CuAl2-type FeSn₂
functional: r2SCAN
volume per atom: 19.2 Å^3/atom
observed: volume = 18.97 Å³/atom (diffraction)

α-TiO (space group C2/m)
functional: r2SCAN
volume per atom: 10.7 Å^3/atom
observed: volume = 10.80 Å³/atom (diffraction)

Fe₄Mo₃Si₄ (space group Immm, No. 71)
functional: r2SCAN
volume per atom: 13.1 Å^3/atom

ScTe₃Y (space group Fddd, No. 70)
functional: r2SCAN+rVV10
volume per atom: 31.9 Å^3/atom

BBe₇P₃ (space group R3m, No. 160)
functional: r2SCAN
volume per atom: 11.2 Å^3/atom

BaAs2O6 (space group P4132)
functional: PBEsol
volume per atom: 13.1 Å^3/atom

MoN₆W₂ (space group I4₁/amd, No. 141)
functional: r2SCAN
volume per atom: 25.5 Å^3/atom

AgInS₂ (space group P6₃mc, No. 186)
functional: r2SCAN
volume per atom: 21.7 Å^3/atom
observed: AgInS2 (R-3m): volume = 19.76 Å³/atom (diffraction)